formula	symmetry	system	functional	remark	result	experiment
NaV4O8	Cm	-	r2SCAN+U	-	total magnetic moment per atom 0.38 μB/atom	-
CrVO4-type VPO4	Cmcm	-	r2SCAN+U	-	largest atom-resolved magnetic moment 1.52 Bohr magnetons; magnetization 0.00 T; energy of the lowest non-ferromagnetic order relative to the ferromagnetic state -22 meV per magnetic atom	ordered moment 0.8 μB (for V, 2 K, neutron powder diffraction)
Cu3MoO6	P1	compare: mixture	RPBE against the same mixture	-	RPBE formation energy with respect to the mixture of competing phases 84 meV atom⁻¹	-
Cs2Se (cesium selenide)	Pbca	-	r²SCAN	-	formation energy -1.25 eV atom⁻¹	-
Mn4Co2Ge3	Ima2	-	r²SCAN	-	crystal density 7.49 g/cm3; decomposition energy (negative if stable) 18 meV atom⁻¹; energy of cohesion 3.99 eV atom⁻¹; DOS at the Fermi level 0.36 per eV per atom	-
CaNa2H4	Cmmm	gap: G0W0, wavelength: 589, thickness: 500	r2SCAN with independent particles and G0W0's gap	-	high-frequency dielectric constant ε_∞ in the independent-particle approximation 2.63	-
Ga3AuHf2Sc3	P63/mcm	-	r²SCAN	-	K_0 96 GPa	-
LuRb3F6	P21/c	-	HSE06	-	theoretical band gap 8.20 eV	-
NiPSe3 (nickel phosphorus triselenide)	C2/m	-	r2SCAN+rVV10	-	crystal density 5.05 g/cm3; energy of cohesion 3.59 eV atom⁻¹	-
PbPtLa	P63/mmc	-	r²SCAN	-	K_0 81 GPa	-
MnBa2TeO6	Fm-3m	-	PBE	-	formation energy -1.99 eV atom⁻¹	-
Sn4Pd4Hf3	P-43m	-	r²SCAN	-	crystal density 9.46 g/cm3; decomposition energy (negative if stable) 241 meV atom⁻¹; energy of cohesion 4.90 eV atom⁻¹; DOS at the Fermi level 1.20 per eV per atom	-
Bi7Fe2Na8As2	I4/mmm	-	r²SCAN	-	crystal density 6.41 g/cm3; decomposition energy (negative if stable) 38 meV atom⁻¹; energy of cohesion 2.42 eV atom⁻¹; DOS at the Fermi level 0.36 per eV per atom	-
SrCsH3	Pm-3m	start: HSE06	GW (G0W0@HSE06)	-	theoretical band gap 5.67 eV	-
NaGdTiO4	Pnma	-	r2SCAN+U	the magnetic order is undecided	largest atom-resolved magnetic moment 6.85 Bohr magnetons; magnetization 0.00 T; energy of the lowest non-ferromagnetic order relative to the ferromagnetic state 0.0 meV per magnetic atom	-
Ba2CoO3	Cmcm	-	r2SCAN+U	-	theoretical minimum direct energy gap 2.10 eV	-
GdSr2KS4	I4/mmm	-	r²SCAN	-	total magnetic moment per atom 0.00 μB/atom	-
Zr2O3Te	P4/nmm	-	r2SCAN+rVV10	-	total magnetic moment per atom 0.00 μB/atom	-
Ag2Na2O3	Pmma	-	r²SCAN	-	crystal density 4.88 g/cm3; energy of cohesion 3.09 eV atom⁻¹	-
WFeCl7	Ama2	-	r2SCAN+rVV10	-	current spin polarization along the optimal direction 0.0 %; largest altermagnetic splitting between spin-up and spin-down bands 0.00 eV; mean altermagnetic spin-splitting energy ⟨ΔE⟩ 0.000 eV; energy of the lowest non-altermagnetic order relative to the lowest altermagnetic order 0.0 meV per magnetic atom	-
Mn2OCl2	I-4m2	-	r2SCAN+U+rVV10	-	total magnetic moment per atom 0.00 μB/atom	-
Mn2NaHO2	Imm2	-	HSE06	-	theoretical minimum direct energy gap 3.50 eV	-
TaSr2TlO6	P21/c	-	r²SCAN	-	total magnetic moment per atom 0.00 μB/atom	-
Ag2InBSe4	I-4	-	r2SCANh	-	theoretical minimum direct energy gap 1.68 eV; crystal density 5.84 g/cm3; decomposition energy (negative if stable) 29 meV atom⁻¹	-